DFT results

DFT-PBEsol run on tetragonal ordered NaMg0.5Zn0.5As (space group No. 115) finished: cell parameter a = 4.222 Å, unit-cell edge length c = 7.109 Å, theoretical density = 3.741 g/cm^3, mean distance to the closest neighbouring atom = 2.750 Å, minimum first-shell distance around Zn = 2.625 Å, maximum distance from Zn to its first-shell neighbors = 2.625 Å
DFT-r2SCAN run on inverse perovskite InLa3N finished: D(E) averaged from about 0.2 eV below to about 0.2 eV above EF = 0.439 states/eV per atom
PBE0 run on rhombohedral ordered Mg0.5Zn0.5O (space group No. 166), uniaxial [11-20] strain of -1.5% finished: theoretical minimum direct band gap = 4.826 eV [experimental value: Mg0.5Zn0.5O (alloy, P63mc): band gap = 4.5 eV (film)]
HSE06@PBE run on rhombohedral ordered Mg0.5Cd0.5SnO3 (space group No. 146), +2% biaxial (0001) strain at constant perpendicular cell length finished: theoretical E_gap = 3.04 eV
rVV10 run on rhombohedral ordered Sn0.5Ge0.5Se0.5Te0.5 (space group No. 160) (remark: without LO-TO splitting) finished: highest optical phonon frequency at Γ = 163 cm^-1
PET-OMAD-S (machine-learned potential) run on tetragonal InPdY2Ge4 (space group No. 123) finished: K0 = 84 GPa
MACE-MPA-0 (machine-learned potential) run on AuCuO4 (space group Amm2) (remark: doubtful: it relaxed to a cell whose proportions differ from the given one's by over 8%) finished: volume = 12.3 Å3/atom
HSE06@PBE run on orthorhombic ordered Hg0.25Zn0.75Te (space group No. 38), uniaxial [010] strain of -3% finished: theoretical E_gap = 1.43 eV
TPSS run on monoclinic ordered Hf0.5Zr0.5NbO4 (space group No. 3) finished: D(E) averaged from about 0.4 eV below to about 0.4 eV above EF = 0.456 states/eV per atom
SevenNet-0 (machine-learned potential) run on KLaRuO4 (space group I4mm) (remark: doubtful: the cell is unstable against strain in DFT) finished: K0 = 104 GPa
rVV10 run on monoclinic ordered MoS0.75Te1.25 (space group No. 8), uniaxial [010] strain of -1.2% finished: effective mass of electrons = 0.64 mₑ
DFT-PBE run on tetragonal ordered Hg0.5Zn0.5S0.5Te0.5 (space group No. 115) finished: E_form = -0.34 eV atom⁻¹
PBE+D3 run on hexagonal PbSi4C7 (space group No. 174), keeping the GeSi4C7 lattice finished: theoretical E_gap = 0.28 eV
MACE-MPA-0 (machine-learned potential) run on orthorhombic TlIn3SbBi3 (space group No. 38), biaxial ε∥ = -1.5%, (001) plane finished: total energy per atom referenced to zero strain = 1.373 meV/atom, mean in-plane stress σ∥ (positive = tensile) = -0.452 GPa
AM05 run on B2 CoAl (space group Pm-3m), +1% biaxial strain in the (110) plane finished: volume = 11.4 Å3/atom
PET-OMAD-S (machine-learned potential) run on orthorhombic Al2In2N3P (space group No. 25), biaxial ε∥ = +0.75%, (001) plane finished: volume = 14.9 Å3/atom
DFT-PBE run on beta-iron monoboride, biaxial ε∥ = -1.2%, (001) plane finished: volume = 7.8 Å3/atom [experimental value: unstrained FeB (Pnma): volume = 8.23 Å³/atom (300 K, diffraction)]
DFT-PBE run on monoclinic ordered Ge0.5Si0.5O2 (space group No. 12), at a pressure of 3 GPa finished: hole effective mass (harmonic mean over directions) = 1.264 mₑ
TPSS run on trigonal Si3CGe2 (space group No. 156), at a pressure of 2 GPa finished: D(E) averaged from about 0.2 eV below to about 0.2 eV above EF = 0.139 states/eV per atom
DFT-PBEsol run on antiperovskite Ca3GeN finished: E_form = -0.79 eV atom⁻¹
DFT (LDA) run on cubic AlB3P4 (space group No. 215), under uniaxial strain of +4.5% in the [111] direction, other dimensions fixed finished: theoretical minimum direct band gap = 0.594 eV
DFT-PBE run on monoclinic ordered Ge0.75Si0.25O2 (space group No. 12) finished: theoretical density = 5.563 g/cm^3, mean distance to the closest neighbouring atom = 1.843 Å, cell parameter a = 8.833 Å, unit-cell parameter b = 5.711 Å, unit-cell edge length c = 9.878 Å, angle between the a and c axes of the conventional cell = 116.3 °
DFT-PBEsol run on rhombohedral CuMgO2 (space group No. 166) finished: net magnetic moment μ = 0.25 μB/atom
DFT-PBE run on orthorhombic CrReO4 (space group No. 71), uniaxial [001] strain of +1.5% finished: net magnetic moment μ = 0.01 μB/atom